DFT results

* hexagonal Ti$_{3}$Ta$_{2}$Ge$_{3}$ in P6$_{3}$/mcm, neutral Ge vacancy (V$_{\mathrm{Ge}}$), 32 atoms/cell: r2SCAN meta-GGA density of states within about 0.4 eV of the Fermi energy 0.661 states/eV per atom
* cubic LaScAl$_{2}$ in Fm$\bar{3}$m: r2SCAN meta-GGA density of states within about 0.4 eV of the Fermi energy 0.442 states/eV per atom
* BaPt4In6 in P-6m2: HSE03 density of states within about 0.4 eV of the Fermi energy 0.313 states/eV per atom
* tetragonal ScPd$_{5}$As in P4/mmm, substitutional Al impurity at the As site (Al$_{\mathrm{As}}$), 1 of 4 replaced: r2SCAN meta-GGA density of states within about 0.4 eV of the Fermi energy 0.197 states/eV per atom
* tetragonal Ca$_{2}$PdZn$_{3}$Al$_{4}$ in P$\bar{4}$m2: r²SCAN+SOC density of states within about 0.4 eV of the Fermi energy 0.429 states/eV per atom
* tetragonal Pt$_{3}$Cu$_{2}$Al$_{3}$ in P4mm, neutral Cu antisite on the Al site (Cu$_{\mathrm{Al}}$) (next to 6 Al, 4 Cu and 2 Pt), 32 atoms/cell: r2SCAN meta-GGA density of states within about 0.4 eV of the Fermi energy 0.331 states/eV per atom
* tetragonal Ca$_{5}$InGa$_{2}$ in I4/mcm: r2SCAN meta-GGA density of states within about 0.4 eV of the Fermi energy 0.705 states/eV per atom
* rhombohedral Mo$_{6}$SnSe$_{8}$ in R$\bar{3}$, neutral Mo vacancy (V$_{\mathrm{Mo}}$), 30 atoms/cell: OFR2 density of states within about 0.4 eV of the Fermi energy 0.472 states/eV per atom
* monoclinic Mg$_{2}$Zr$_{4}$In$_{9}$Pb in Cm, intermediate defect pair: HSE06 hybrid DFT density of states within about 0.4 eV of the Fermi energy 0.407 states/eV per atom
* antiperovskite Cr$_{3}$GaN, substitutional O impurity at the N site (O$_{\mathrm{N}}$), 1 of 8 replaced: mBEEF density of states within about 0.4 eV of the Fermi energy 0.844 states/eV per atom
* monoclinic MgTa$_{3}$Fe$_{8}$ in Cm, neutral interstitial O (O$_{\mathrm{i}}$), 36 atoms/cell: r2SCAN meta-GGA density of states within about 0.4 eV of the Fermi energy 0.652 states/eV per atom, near-E$_{F}$ spin polarization 5.94 %, total magnetization of the cell 45.96 μ_B, largest on-site spin moment 2.533 μ_B
* orthorhombic SrCo$_{2}$Ga$_{3}$ in Cmcm, neutral Sr vacancy (V$_{\mathrm{Sr}}$), 24 atoms/cell: GGA-PBEsol density of states within about 0.4 eV of the Fermi energy 0.710 states/eV per atom
* trigonal TaPt$_{2}$S$_{3}$Se$_{3}$ in P3m1, neutral Pt vacancy (V$_{\mathrm{Pt}}$) (site 2 of 2), 36 atoms/cell: optB88-vdW density of states within about 0.4 eV of the Fermi energy 0.317 states/eV per atom
* orthorhombic CaPd$_{2}$Sn in Pmmn: mBEEF density of states within about 0.4 eV of the Fermi energy 0.396 states/eV per atom
* La6As2P3S in P-1: HSE06 hybrid DFT density of states within about 0.4 eV of the Fermi energy 0.172 states/eV per atom
* Pt4PdNi3Ge8 in Cm, Cu substituting for Ni (site 3 of 3), 1 in 6: GGA-PBEsol density of states within about 0.4 eV of the Fermi energy 0.308 states/eV per atom
* orthorhombic Y$_{3}$Sn$_{7}$ in Cmmm: GGA-PBEsol density of states within about 0.4 eV of the Fermi energy 0.396 states/eV per atom
* orthorhombic TaRuPtPd in Pmmm, neutral interstitial O (O$_{\mathrm{i}}$), 32 atoms/cell: GGA-PBEsol density of states within about 0.4 eV of the Fermi energy 0.593 states/eV per atom
* Mg5Si3 in Fmmm, As substituting for Si (5-fold site), 1 in 12: DFT-LDA density of states within about 0.4 eV of the Fermi energy 0.329 states/eV per atom
* orthorhombic Sr$_{2}$Cu$_{4}$ZnSi$_{3}$ in C222, substitutional Ga impurity at the Si site (Ga$_{\mathrm{Si}}$) (4-fold site), 1 of 9 replaced: GGA-PBEsol density of states within about 0.4 eV of the Fermi energy 0.412 states/eV per atom
* orthorhombic YRh$_{2}$NiSi$_{2}$ in Imma: r2SCAN meta-GGA density of states within about 0.4 eV of the Fermi energy 0.368 states/eV per atom
* monoclinic PtTaNbTe$_{6}$ in Cm: r²SCAN+rVV10 density of states within about 0.4 eV of the Fermi energy 0.269 states/eV per atom, G$_{H}$ 15.77 GPa, aggregate Young's modulus Y (VRH) 40.82 GPa, PtNb$_{2}$Te$_{6}$–PtTa$_{2}$Te$_{6}$ mixing energy (C2/m endmembers as reference) -0.057 meV per atom, ν (Hill average) 0.294
* monoclinic Sr$_{4}$GaBi in C2/c, substitutional Pb impurity at the Bi site (Pb$_{\mathrm{Bi}}$), 1 of 4 replaced: HISS density of states within about 0.4 eV of the Fermi energy 0.507 states/eV per atom
* Ca2ZnGa3Al4 in P-4m2, Cu substituting for Ga (4-fold site), 1 in 12: HISS (remark: doubtful) density of states within about 0.4 eV of the Fermi energy 0.172 states/eV per atom
* Nb4Se7S in P3m1: HSE06+D3(BJ) density of states within about 0.4 eV of the Fermi energy 0.427 states/eV per atom, NbSe$_{2}$–NbS$_{2}$ mixing energy (P$\bar{3}$m1 endmembers as reference) 1.154 meV per atom
* trigonal Ni$_{2}$In$_{3}$ in P$\bar{3}$m1, substitutional Au impurity at the Ni site (Au$_{\mathrm{Ni}}$), 1 of 12 replaced: r2SCAN meta-GGA density of states within about 0.4 eV of the Fermi energy 0.314 states/eV per atom
* rhombohedral Sr$_{3}$Pd$_{7}$In$_{2}$ in R$\bar{3}$m, substitutional Na impurity at the Sr site (Na$_{\mathrm{Sr}}$) (20-fold site), 1 of 12 replaced: r²SCAN+SOC density of states within about 0.4 eV of the Fermi energy 0.406 states/eV per atom
* orthorhombic Ti$_{4}$Nb$_{3}$Pd in Pmmm, neutral Nb vacancy (V$_{\mathrm{Nb}}$) (14-fold site), 32 atoms/cell: HSE06 hybrid DFT density of states within about 0.4 eV of the Fermi energy 1.076 states/eV per atom
* Rh7Pt in Immm: GGA-PBEsol density of states within about 0.4 eV of the Fermi energy 1.430 states/eV per atom
* rhombohedral Mg$_{4}$Ta$_{3}$MnN$_{8}$ in R$\bar{3}$m, neutral Mg antisite on the Ta site (Mg$_{\mathrm{Ta}}$), 32 atoms/cell: GGA-PBEsol density of states within about 0.4 eV of the Fermi energy 0.243 states/eV per atom, near-E$_{F}$ spin polarization -35.08 %, total magnetization of the cell 4.257 μ_B, largest on-site spin moment 2.267 μ_B
* Heusler TiCo$_{2}$Al in Fm$\bar{3}$m: r²SCAN+rVV10 density of states within about 0.4 eV of the Fermi energy 0.347 states/eV per atom, near-E$_{F}$ spin polarization 85.85 %, largest on-site spin moment 0.808 μ_B [measured: ordered moment = 0.35 μB (for Co)]
* gamma′-Ni$_{3}$Al, substitutional Rh impurity at the Al site (Rh$_{\mathrm{Al}}$), 1 of 8 replaced: GGA-PBEsol density of states within about 0.4 eV of the Fermi energy 1.037 states/eV per atom, near-E$_{F}$ spin polarization -20.50 %, total magnetization of the cell 6.316 μ_B, largest on-site spin moment 0.563 μ_B